Computed values

Formula; Space group; Case; Theory; Remark; Result; measured
NaClF; No. 139; -; HSE06; -; cell volume per atom 17.8 Å3/atom; -
AlAuBaGe2; No. 107; -; MACE-MPA-0 (machine-learned potential); -; "stiffness matrix element C44 31.48 GPa; ν (Hill average) 0.316; polycrystalline longitudinal elastic wave velocity vl 3.418 km s⁻¹; transverse sound velocity vt of the polycrystalline aggregate 1.774 km s⁻¹; ΘD (elastic) 206.5 K"; -
Sn2LaKO6; No. 12; -; HSE06; -; enthalpy of formation -2.06 eV per atom; -
Au2CaBaAsP; No. 12; -; r²SCAN; -; cell volume per atom 24.0 Å3/atom; -
AgAuNi2; No. 225; on the lattice of Ni2AuSn; GAM; -; calculated energy gap 0.00 eV; -
IrRhIn2; P4/mmm; -; optB86b-vdW; doubtful: it includes the strain energy of another functional's geometry; enthalpy of formation -0.22 eV per atom; -
silver aluminum disulfide; No. 166; -; DSH; -; calculated min. direct gap 3.319 eV; AgAlS2 (chalcopyrite, I-42d): band gap = 3.13 eV
TiBa6O8; No. 225; -; MVS; doubtful; mh* (harmonic average over directions) 1.124 mₑ; -
TiK2Br4Cl2; No. 139; -; r²SCAN; -; "softest optical mode frequency at q = 0 (negative if unstable) -34.71 cm^-1; direction-averaged optical dielectric constant 3.609; n_avg (long-wavelength limit, mean over directions) 1.900"; -
Ca4RbKCs2Sb4; No. 107; -1.5% uniaxial strain along [100]; PBEsol; -; "energy relative to the unstrained structure 0.904 meV/atom; stress along the uniaxial loading direction (positive for tension) -0.482 GPa"; -
bismuth triselenide; No. 11; -; WC; -; cell volume per atom 29.9 Å3/atom; Bi2Se3 (R-3m): volume = 28.38 Å³/atom (diffraction)
ordered W0.375Mo0.625; No. 115; -; r²SCAN; -; "phonon-induced electrical resistivity parallel to the basal plane at 300 K 6.798 μΩ cm; 300 K lattice-scattering resistivity along c 6.775 μΩ cm; electron-phonon coupling strength λ 0.331; electron mean free path at 300 K 13.36 nm"; -
Al4Sr2BaO9; No. 166; -; revM06; -; calculated energy gap 6.87 eV; -
AuV; No. 129; -; TM; doubtful; avg. Fermi velocity vF 2.937 10⁵ m/s; -
TaTe4; P4/mcc; -; r²SCAN; -; "G_Hill 23.97 GPa; isotropic Young's modulus in the Voigt–Reuss–Hill (VRH) scheme 59.49 GPa; stiffness matrix element C11 85.29 GPa; stiffness matrix element C12 17.70 GPa; stiffness matrix element C13 9.40 GPa; stiffness matrix element C33 101.4 GPa"; -
cadmoselite (cadmium selenide); -; -; PBEsol+D3(BJ); -; cell volume per atom 27.4 Å3/atom; volume = 28.05 Å³/atom (diffraction)